With DFT (LDA), we obtain for ordered AlP0.25As0.5Sb0.25 in I-42m (remark: doubtful: it includes the strain energy of another functional's geometry) a ΔHf of -0.40 eV per atom. With RPA@r²SCAN, we obtain for GeSiCSn in P3m1 a ΔHf of 0.33 eV per atom. Calculations on Na2BiH in I4mm with PET-OMAD-S (machine-learned potential) yield a ΔHf of -0.17 eV per atom. Calculations on CaZnSi3 in I4mm with WC yield a ΔHf of -0.20 eV per atom. With rSCAN, we obtain for LaAgPt2Al2 in Cccm (remark: doubtful: it includes the strain energy of another functional's geometry) a ΔHf of -0.87 eV per atom. With DFT (LDA), we obtain for RbLiWO4 in I-4 (remark: doubtful: it includes the strain energy of another functional's geometry) a ΔHf of -2.48 eV per atom. Calculations on PbZn3Se4 in P-43m with optB88-vdW yield a ΔHf of -0.55 eV per atom. Calculations on Na2ZnGeS3Te in Cm with DFT-HSE06 yield a ΔHf of -0.78 eV per atom. With DFT-r2SCAN, we obtain for Pt5Cd in Cmmm a ΔHf of -0.17 eV per atom. Calculations on LaCN2I in P21/m with DFT (LDA) (remark: doubtful: it includes the strain energy of another functional's geometry) yield a ΔHf of -1.22 eV per atom. Calculations on Li2MoBr6 in R-3 with DFT-HSE06 (remark: doubtful: it includes the strain energy of another functional's geometry) yield a ΔHf of -1.16 eV per atom. Calculations on ordered SrGa1.5Al0.5 in P-6m2 with DFT (LDA) yield a ΔHf of -0.46 eV per atom. With RPA@r²SCAN, we obtain for SrMg2H6 in P4/mmm a ΔHf of -0.42 eV per atom. With DFT-r2SCAN, we obtain for BaSbAsBi in Cm a ΔHf of -0.62 eV per atom. With DFT-PBEsol, we obtain for CaSiO3 in P212121 a ΔHf of -3.03 eV per atom. As measured, CaSiO3 (P-1) has a formation enthalpy of -1635 kJ/mol (298 K, Kubaschewski's thermochemical tables). Calculations on Y2Se3 in R-3m with r²SCAN+rVV10 yield a ΔHf of -2.13 eV per atom. With RPA@r²SCAN, we obtain for PbTaO3 in Pm-3m a ΔHf of -2.18 eV per atom. Calculations on Cs2BaZn2Se3S in Cm with DFT-r2SCAN yield a ΔHf of -1.41 eV per atom. Calculations on Hf8CN in Fm-3m with DFT (LDA) (remark: doubtful: it includes the strain energy of another functional's geometry) yield a ΔHf of -0.56 eV per atom. With rev-vdW-DF2, we obtain for Zn3SSeTe in Imm2 a ΔHf of -0.62 eV per atom. Calculations on TlBr2I in C2/m with r²SCAN+rVV10 yield a ΔHf of -0.77 eV per atom. Calculations on Hf2SnSSe5 in P3m1 with r²SCAN+rVV10 yield a ΔHf of -1.23 eV per atom. With DFT-HSE06, we obtain for ordered Mg1.5Zn1.5Y2Mn in I4/mmm a ΔHf of -0.13 eV per atom. Calculations on TaPt2Al in P4/mmm with DFT-PBEsol yield a ΔHf of -0.81 eV per atom. With DFT-HSE06, we obtain for RhAg2Ga in P4/mmm (remark: doubtful: it includes the strain energy of another functional's geometry) a ΔHf of -0.20 eV per atom. Calculations on SrCa2As2P in Amm2 with PET-OMAD-S (machine-learned potential) yield a ΔHf of -1.09 eV per atom. Calculations on SrSe2 in I4/mmm with DFT-r2SCAN yield a ΔHf of -1.48 eV per atom. With TM, we obtain for La2N in P4/mmm a ΔHf of -0.91 eV per atom. Calculations on ordered CaSn0.5Si0.5As2 in I-4 with BEEF-vdW yield a ΔHf of -0.51 eV per atom. Calculations on Al6P2AsSb3 in P3m1 with rSCAN (remark: doubtful: it includes the strain energy of another functional's geometry) yield a ΔHf of -0.43 eV per atom. Calculations on Heusler MgNi2In in Fm-3m with DFT-PBEsol yield a ΔHf of -0.20 eV per atom. Calculations on Li2PbBr4 in C2/m with rev-vdW-DF2 yield a ΔHf of -1.48 eV per atom.